First-principles data

At the MACE-MPA-0 (machine-learned potential) level, CrRu3 in No. 59 shows a bulk modulus of 298 GPa.

At the MACE-MPA-0 (machine-learned potential) level, MoO6V2 in No. 162 shows a lowest optical phonon at the zone centre (negative if imaginary) of 96.97 cm⁻¹.

According to HSE, NiRh2Se6 in No. 12 has a density of states within about 0.2 eV of the Fermi level of 0.211 states/eV per atom.

Experiment gives Bi2Se3 (R-3m) a Young's modulus of 110.2 GPa (Se-deficient, Bi-rich, c-axis-oriented film on InP(111), nanoindentation). At the r2SCAN+D3(BJ) level, Bi2Se3 in No. 164 shows a shear modulus (Hill average) of 16.15 GPa, a Young's modulus (Hill average) of 41.66 GPa, an elastic constant C11 of 77.21 GPa, an elastic constant C12 of 26.58 GPa and an elastic constant C13 of 17.83 GPa.

According to MACE-MPA-0 (machine-learned potential), Co2Cu8Pt in No. 12 has a lowest optical phonon at the zone centre (negative if imaginary) of 94.67 cm⁻¹.

According to MACE-MPA-0 (machine-learned potential), Al4IrNi2Pt in No. 38 has a lowest optical phonon at the zone centre (negative if imaginary) of 78.61 cm⁻¹.

At the GGA-PBEsol level, B3ReU in No. 194 (+1.2% biaxial strain in the (0001) plane) shows a calculated band gap of 0.0 eV.

According to r²SCAN, ordered Mg0.8Hg0.2O in No. 12 has a calculated smallest direct gap of 2.526 eV.

Experiment gives CdO (halite, Fm-3m) a density of 8.27 g/cm³ (calculated from molar volume). According to r²SCAN, CdO in No. 160 has a lattice constant a of 3.634 Å, a lattice constant c of 26.00 Å, a density of 6.456 g/cm³ and a mean distance to the nearest neighbour of 2.203 Å.

At the AM05 level, Mo5Sn in No. 65 (remark: doubtful: it includes the strain energy of another functional's geometry) shows a formation energy of 0.2 eV per atom.

At the r²SCAN level, Co3N in No. 182 (-1.5% biaxial strain in the (11-20) plane, other dimensions held) shows a magnetic moment of 0.9 μB per atom.

At the MVS level, Cl6CrCs2In in No. 225 (remark: not the ground state) shows a hole mass (harmonic mean over directions) of 0.229 m_e and a largest spin moment on one atom of 3.078 μB.

According to r²SCAN, ordered Ta0.5Nb0.5Ir3 in No. 187 has a volume of 15 Å³ per atom.

At the PBE+U level, Cr2LiO6Y in No. 31 shows a lattice constant a of 7.401 Å, a lattice constant b of 5.443 Å and a lattice constant c of 5.154 Å.

According to evGW@r2SCAN, SnPtS4 in P-4m2 has a calculated band gap of 2.5 eV.

At the GGA-PBEsol level, Fe6GaTl in No. 123 (+1.5% biaxial strain in the (001) plane) shows a lattice constant a of 3.799 Å, a lattice constant c of 7.051 Å, a density of 9.941 g/cm³, a mean distance to the nearest neighbour of 2.550 Å, a shortest distance from Tl to its first shell of neighbours of 2.678 Å and a longest distance from Tl to its first shell of neighbours of 2.686 Å.

According to GGA-PBEsol, B2 NiTi in Pm-3m has a reflectance at 589 nm of 33.66 %, an extinction coefficient at 589 nm of 1.442 and a refractive index at 193 nm of 0.936.

When GeOSr3 (Pnma) is measured, the volume is 25.73 Å³/atom (diffraction). At the r²SCAN level, antiperovskite GeOSr3 in No. 62 shows a volume of 26 Å³ per atom.

At the GGA-PBEsol level, As7B6In in No. 146 shows an elastic constant C13 of 46.01 GPa, an elastic constant C33 of 275.7 GPa, an elastic constant C44 of 86.95 GPa, a Poisson's ratio (Hill average) of 0.184, a Vickers hardness (empirical estimate) of 14.42 GPa and a longitudinal speed of sound in a polycrystal of 6.708 km/s.

At the r²SCAN level, AlLaZn3 in No. 107 (+1.6% uniaxial strain along [110], other dimensions held) shows a mean distance to the nearest neighbour of 2.697 Å, a shortest distance from Al to its first shell of neighbours of 2.523 Å and a longest distance from Al to its first shell of neighbours of 2.583 Å.

According to WC, NiSb4Te7 in No. 164 (at 4 GPa) (remark: doubtful: the average over energy may be far from the value at the Fermi level itself, and can even change the other way) has a density of states within about 0.4 eV of the Fermi level of 0.458 states/eV per atom.

According to SG4, Pd3Si in Pm-3m has a bulk modulus of 212 GPa.

At the r²SCAN level, ScHfAu4Si2 in Amm2 (-0.8% biaxial strain in the (001) plane) shows a longest distance from Si to its first shell of neighbours of 2.979 Å and a strain normal to the (001) plane of 0.778 %.

According to HSE, RuCoNi2Si8 in R-3m (at 3 GPa) has a density of states within about 0.4 eV of the Fermi level of 0.203 states/eV per atom.